Within PET-OMat-S+D3(BJ) (machine-learned potential), Cd7S2Se2Te3 (space group R3m) (remark: without LO-TO splitting) is found to have a highest zone-center phonon of 269 cm-1.
WC-type molybdenum mononitride (space group P-6m2, no. 187) was studied in DFT-PBEsol, where its volume equals 9.9 Å³/atom. As measured, MoN (P63mc) has a volume of 10.01 Å³/atom (diffraction).
Within DFT-HSE06, tin cadmium sulfide (SnCdS2) (space group R-3m, no. 166) is found to have a volume of 22.5 Å³/atom.
hafnium trisulphide (space group P21/m, no. 11) (+1.8% shear strain between [100] and [010]) was studied in MACE-MPA-0+D3(BJ) (machine-learned potential), where its lowest optical phonon at the zone centre (negative if imaginary) equals 65.33 cm⁻¹.
Within r2SCAN+rVV10, Ag2Ni3In (space group R-3m) is found to have a volume of 14.4 Å³/atom.
Within DFT-PBEsol, Cd4SbAsBr2 (space group I-4, no. 82) is found to have an electron effective mass of 0.06 m_e.
Within r2SCAN+rVV10, ScSi2TaO8 (space group I-4, no. 82) is found to have a hole mass (harmonic mean over directions) of 1.493 m_e.
ZrO2 (space group R-3m) was studied in r2SCAN+D3(BJ), where its density equals 5.425 g/cm³, its mean distance to the nearest neighbour equals 2.141 Å, its lattice constant a equals 3.412 Å, its lattice constant c equals 22.44 Å and its mean distance from the O site to its 3 nearest neighbours equals 2.146 Å. When ZrO2 (phase not stated) is measured, the density is 6.1 g/cm³ (ceramic, hot isostatically pressed).